First-principles data

monoclinic Ta₂SnO₆ [C2/m] (-0.8% biaxial strain in the (001) plane) was studied in r²SCAN, where its mean electron effective mass equals 0.96 electron masses.
tetragonal Sb₂InSn [P4/mmm] was studied in r²SCAN-L (remark: doubtful: the k-mesh, or the interpolation on it, may be too coarse), where its density of states within about 0.2 eV of the Fermi level equals 0.552 states/eV per atom and its mean Fermi velocity equals 7.707 10⁵ m/s.
Within HISS+SOC, La2SnO2 [I4/mmm] is found to have a computed band gap of 0.00 eV.
Within PET-OMat-S (machine-learned potential), orthorhombic W₄Cr₃ReSn₄ [Amm2] is found to have a volume of 17.8 Å³ per atom.
Within SCAN, cubic VNbFe₄ [F4̄3m] (remark: doubtful: the cells may be in different spin or electronic states, so their differences needn't come from the stated change) is found to have a net magnetic moment of 1.61 μB per atom.
Within HSE, tetragonal Hf₈Ru₃Pd [P4/mmm] is found to have a volume of 18.8 Å³ per atom.
As measured, unstrained C3H9ClSi (P21/m) has a volume of 11.72 Å³/atom (157 K, diffraction). Within PET-OMat-S+D3(BJ) (machine-learned potential), C3H9ClSi [P21/m] (+3% biaxial strain in the (100) plane) is found to have a volume of 11.4 Å³ per atom.
orthorhombic ordered Mg₀.₇₅Zn₀.₁₂₅Cd₀.₁₂₅Ni [Cmmm] was studied in MACE-MPA-0 (machine-learned potential) (remark: doubtful: it relaxed to a cell whose proportions differ from the given one's by over 8%), where its lowest optical phonon at the zone centre (negative if imaginary) equals 58.34 cm⁻¹.
Within r²SCAN+rVV10, trigonal Ta₂WVTe₈ [P3m1] (+1.6% biaxial strain in the (0001) plane) is found to have a strain normal to the (0001) plane of -1.270 %.
C14H10Br4FeS9 [P-1] (at 4 GPa) was studied in rVV10+SOC, where its largest spin moment on one atom equals 3.576 μB and its largest orbital moment on one atom, in size equals 0.070 μB.
Within r²SCAN, rhombohedral Pb₂CGe [R3m] (+1.5% uniaxial strain along [0001]) is found to have a volume of 25.4 Å³ per atom.
Within r²SCAN+rVV10, Mo3Ru4Co [Cmm2] is found to have a volume of 13.9 Å³ per atom.